Computed values

hexagonal Nb-Co-Ga compound Nb3Co2Ga3 (P-62m, no. 189) / PET-OMat-S (machine-learned potential) / shear modulus (Hill average): 50.54 GPa / Young's modulus (Hill average): 136.8 GPa / elastic constant C11: 227.3 GPa / elastic constant C12: 93.77 GPa / elastic constant C13: 145.7 GPa / elastic constant C33: 173.3 GPa
trigonal CsKPdC2 (cesium potassium palladium carbide) (P3m1, no. 156) / PBEsol / shear modulus (Hill average): 13.03 GPa / Young's modulus (Hill average): 34.70 GPa / elastic constant C11: 32.79 GPa / elastic constant C12: 18.92 GPa / elastic constant C13: 12.33 GPa
BaSr4N2Te2 (C2/m) / PBEsol / shear modulus (Hill average): 16.01 GPa / Young's modulus (Hill average): 41.04 GPa / Poisson's ratio (Hill average): 0.281 / longitudinal speed of sound in a polycrystal: 3.350 km/s / transverse speed of sound in a polycrystal: 1.847 km/s
orthorhombic Ti-Co-Cu-Al compound TiCoCuAl (Pmm2, no. 25) / EAM (force field) (remark: doubtful: it relaxed to a cell whose proportions differ from the given one's by over 8%) / shear modulus (Hill average): 31.94 GPa / Young's modulus (Hill average): 86.80 GPa / Poisson's ratio (Hill average): 0.359 / longitudinal speed of sound in a polycrystal: 5.026 km/s / transverse speed of sound in a polycrystal: 2.359 km/s / elastic Debye temperature: 325.9 K
YScGe2O7 (C2) / MACE-MPA-0 (machine-learned potential) / shear modulus (Hill average): 44.79 GPa / Young's modulus (Hill average): 120.3 GPa / Poisson's ratio (Hill average): 0.343 / longitudinal speed of sound in a polycrystal: 6.552 km/s / transverse speed of sound in a polycrystal: 3.203 km/s / elastic Debye temperature: 449.6 K
Zn2SCl2 (P-3m1) / rVV10 / shear modulus (Hill average): 17.59 GPa / Young's modulus (Hill average): 45.68 GPa / elastic constant C11: 97.95 GPa / elastic constant C12: 37.27 GPa / elastic constant C13: 15.17 GPa
monoclinic Na3Eu2BiS6 (sodium europium bismuth sulfide) (C2/m, no. 12) / PET-OMat-S (machine-learned potential) / shear modulus (Hill average): 23.81 GPa / Young's modulus (Hill average): 59.80 GPa / highest zone-centre vibration of the computed cell: 240.5 cm⁻¹ / energy of mixing from NaEuS2 and NaBiS2 in the R-3m structure: -3.990 meV/atom / Poisson's ratio (Hill average): 0.256 / longitudinal speed of sound in a polycrystal: 4.053 km/s
trigonal Ru-Al-Ni compound Ru3AlNi2 (P3m1, no. 156) / PET-OMat-S (machine-learned potential) / shear modulus (Hill average): 112.6 GPa / Young's modulus (Hill average): 289.5 GPa / elastic constant C11: 375.3 GPa / elastic constant C12: 140.7 GPa / elastic constant C13: 145.1 GPa / elastic constant C33: 418.7 GPa
cubic Hf-Ti-Al compound Hf2TiAl (Fm-3m, no. 225) / HSE06 (remark: doubtful) / shear modulus (Hill average): 51.81 GPa / Young's modulus (Hill average): 135.1 GPa / elastic constant C11: 145.4 GPa / elastic constant C12: 99.66 GPa / elastic constant C44: 88.71 GPa / Poisson's ratio (Hill average): 0.304
orthorhombic Cd2Hg2STe3 (Pmm2, no. 25) / PET-OMAD-S (machine-learned potential) / shear modulus (Hill average): 13.05 GPa / Young's modulus (Hill average): 35.61 GPa / Poisson's ratio (Hill average): 0.365 / longitudinal speed of sound in a polycrystal: 3.006 km/s / transverse speed of sound in a polycrystal: 1.387 km/s / elastic Debye temperature: 146.8 K
orthorhombic Sr-Cd-Bi compound Sr2CdBi2 (Cmc21, no. 36) / PET-OMat-S (machine-learned potential) / shear modulus (Hill average): 15.32 GPa / Young's modulus (Hill average): 38.36 GPa / Poisson's ratio (Hill average): 0.252 / longitudinal speed of sound in a polycrystal: 2.681 km/s / transverse speed of sound in a polycrystal: 1.543 km/s / elastic Debye temperature: 153.9 K
orthorhombic Y-Hf-Zr compound YHfZr2 (Cmmm, no. 65) / PET-MAD-S 1.6 (machine-learned potential) / shear modulus (Hill average): 27.60 GPa / Young's modulus (Hill average): 72.28 GPa / Poisson's ratio (Hill average): 0.310 / longitudinal speed of sound in a polycrystal: 3.642 km/s / transverse speed of sound in a polycrystal: 1.912 km/s / elastic Debye temperature: 218.5 K
hexagonal Mg-Ag-Al compound Mg2AgAl (P63/mmc, no. 194) / EAM (force field) / shear modulus (Hill average): 15.17 GPa / Young's modulus (Hill average): 41.74 GPa / elastic constant C11: 92.70 GPa / elastic constant C12: 66.63 GPa / elastic constant C13: 33.33 GPa / elastic constant C33: 69.79 GPa
RbCaIrH6 (F-43m) / PBEsol / shear modulus (Hill average): 9.81 GPa / Young's modulus (Hill average): 27.10 GPa / elastic constant C11: 66.56 GPa / elastic constant C12: 23.88 GPa / elastic constant C44: 5.48 GPa
TaRhNi2 (I4/mmm) / MACE-MPA-0 (machine-learned potential) / shear modulus (Hill average): 109.6 GPa / Young's modulus (Hill average): 286.4 GPa / elastic constant C11: 370.9 GPa / elastic constant C12: 232.6 GPa / elastic constant C13: 179.3 GPa / elastic constant C33: 319.9 GPa
α-cadmium(II) sulfate (Pmn21, no. 31), at 8 GPa / PBEsol / shear modulus (Hill average): 34.32 GPa / Young's modulus (Hill average): 93.74 GPa / Poisson's ratio (Hill average): 0.366 / longitudinal speed of sound in a polycrystal: 5.606 km/s / transverse speed of sound in a polycrystal: 2.580 km/s
Pd3Pt5Ag (Imm2) / SevenNet-l3i5 (machine-learned potential) / shear modulus (Hill average): 49.63 GPa / Young's modulus (Hill average): 137.3 GPa / highest zone-centre vibration of the computed cell: 167.2 cm⁻¹ / energy of mixing from Pt8Ag and Pd8Ag in the I4/mmm structure: -23.75 meV/atom / Poisson's ratio (Hill average): 0.383 / longitudinal speed of sound in a polycrystal: 4.005 km/s
orthorhombic Mg-Pd-Ga compound Mg2PdGa3 (Pmm2, no. 25) / PET-OMat-S (machine-learned potential) / shear modulus (Hill average): 18.50 GPa / Young's modulus (Hill average): 50.66 GPa / Poisson's ratio (Hill average): 0.369 / longitudinal speed of sound in a polycrystal: 3.990 km/s / transverse speed of sound in a polycrystal: 1.816 km/s / elastic Debye temperature: 232.7 K
SrYSi (I4/mmm) / PET-OMAD-S (machine-learned potential) / shear modulus (Hill average): 27.72 GPa / Young's modulus (Hill average): 67.84 GPa / elastic constant C11: 75.47 GPa / elastic constant C12: 25.16 GPa / elastic constant C13: 21.39 GPa / elastic constant C33: 81.70 GPa
tetragonal In-Au-Sn compound InAuSn (I4/mmm, no. 139) / MACE-MPA-0 (machine-learned potential) / shear modulus (Hill average): 5.99 GPa / Young's modulus (Hill average): 17.34 GPa / elastic constant C11: 63.15 GPa / elastic constant C12: 53.67 GPa / elastic constant C13: 45.48 GPa / elastic constant C33: 83.21 GPa
cubic Zr-Ag-Cu-Sn compound ZrAgCuSn (F-43m, no. 216) / MACE-MPA-0 (machine-learned potential) / shear modulus (Hill average): 9.13 GPa / Young's modulus (Hill average): 26.59 GPa / elastic constant C11: 103.2 GPa / elastic constant C12: 102.9 GPa / elastic constant C44: 29.54 GPa / Poisson's ratio (Hill average): 0.457
orthorhombic Ta-Nb compound TaNb (Cmme, no. 67) / PET-OMat-S (machine-learned potential) / shear modulus (Hill average): 17.55 GPa / Young's modulus (Hill average): 50.97 GPa / Poisson's ratio (Hill average): 0.452 / longitudinal speed of sound in a polycrystal: 4.013 km/s / transverse speed of sound in a polycrystal: 1.188 km/s / elastic Debye temperature: 153.0 K; vs measured: TaNb (alloy, Im-3m): Debye temperature = 260 K (calorimetric, low-temperature specific heat)
Hg3Zn4Se7 (I-4m2) / Stillinger-Weber (force field) / shear modulus (Hill average): 22.85 GPa / Young's modulus (Hill average): 60.71 GPa / elastic constant C11: 99.67 GPa / elastic constant C12: 36.38 GPa / elastic constant C13: 44.57 GPa / elastic constant C33: 81.02 GPa
triclinic In2SnS5 (indium tin sulfide) (P1, no. 1) / PET-MAD-S 1.6 (machine-learned potential) / shear modulus (Hill average): 10.59 GPa / Young's modulus (Hill average): 26.53 GPa / Poisson's ratio (Hill average): 0.253 / longitudinal speed of sound in a polycrystal: 2.998 km/s / transverse speed of sound in a polycrystal: 1.725 km/s / elastic Debye temperature: 184.2 K
monoclinic Hg4SSe2Te (C2/m, no. 12) / PET-OMAD-S (machine-learned potential) / shear modulus (Hill average): 21.67 GPa / Young's modulus (Hill average): 58.51 GPa / Poisson's ratio (Hill average): 0.350 / longitudinal speed of sound in a polycrystal: 3.069 km/s / transverse speed of sound in a polycrystal: 1.474 km/s / elastic Debye temperature: 172.7 K
tetragonal La2NiZnC (lanthanum nickel zinc carbide) (P4/mmm, no. 123) / HSE06 / shear modulus (Hill average): 34.05 GPa / Young's modulus (Hill average): 89.77 GPa / elastic constant C11: 145.2 GPa / elastic constant C12: 34.83 GPa / elastic constant C13: 46.21 GPa / elastic constant C33: 210.6 GPa
monoclinic GaAl3As2PSb (Cm, no. 8) / GFN1-xTB (tight binding) / shear modulus (Hill average): 26.55 GPa / Young's modulus (Hill average): 69.39 GPa / highest zone-centre vibration of the computed cell: 382.8 cm⁻¹ / energy of mixing from GaAl3P3Sb and GaAl3As3Sb in the R3m structure: -8.847 meV/atom / Poisson's ratio (Hill average): 0.307 / Vickers hardness (empirical estimate): 4.010 GPa
monoclinic magnesium metasilicate (MgSiO3) (C2/m, no. 12) / rigid-ion Morse (force field) / shear modulus (Hill average): 81.19 GPa / Young's modulus (Hill average): 205.2 GPa / Poisson's ratio (Hill average): 0.264 / longitudinal speed of sound in a polycrystal: 8.778 km/s / transverse speed of sound in a polycrystal: 4.972 km/s / elastic Debye temperature: 760.2 K; vs measured: MgSiO3 (Pnma): shear modulus = 172.9 GPa (polycrystal, Brillouin scattering); MgSiO3 (enstatite, Pbca): Debye temperature = 719 K; MgSiO3 (orthorhombic): Poisson's ratio = 0.216 (single crystal, 298 K, Hill average from single-crystal elastic constants, Brillouin scattering), transverse speed of sound = 4.864 km/s (single crystal, 298 K, Hill average from single-crystal elastic constants, Brillouin scattering); MgSiO3 (perovskite, Pnma): longitudinal speed of sound = 10.7 km/s (300 K); MgSiO3 (phase not stated): Young's modulus = 90 GPa (ceramic)
hexagonal Sc-Ga-Al compound ScGaAl (P-6m2, no. 187) / PET-OMAD-S (machine-learned potential) / shear modulus (Hill average): 59.68 GPa / Young's modulus (Hill average): 145.3 GPa / elastic constant C11: 170.9 GPa / elastic constant C12: 55.09 GPa / elastic constant C13: 53.46 GPa / elastic constant C33: 117.2 GPa
hexagonal La-Ag-Al compound LaAg2Al3 (P6/mmm, no. 191) / MACE-MPA-0 (machine-learned potential) / shear modulus (Hill average): 43.68 GPa / Young's modulus (Hill average): 111.7 GPa / elastic constant C11: 127.8 GPa / elastic constant C12: 54.33 GPa / elastic constant C13: 57.27 GPa / elastic constant C33: 169.9 GPa
tetragonal Mg-Zr-Ru-Ag compound MgZrRuAg (P4mm, no. 99) / PET-OMat-S (machine-learned potential) / shear modulus (Hill average): 32.69 GPa / Young's modulus (Hill average): 87.41 GPa / elastic constant C11: 149.1 GPa / elastic constant C12: 61.49 GPa / elastic constant C13: 81.45 GPa / elastic constant C33: 87.47 GPa
tetragonal HgInAlTe4 (mercury indium aluminum telluride) (I-4, no. 82) / PET-MAD-S 1.6 (machine-learned potential) / shear modulus (Hill average): 14.72 GPa / Young's modulus (Hill average): 37.34 GPa / elastic constant C11: 39.19 GPa / elastic constant C12: 15.99 GPa / elastic constant C13: 23.29 GPa / elastic constant C33: 39.36 GPa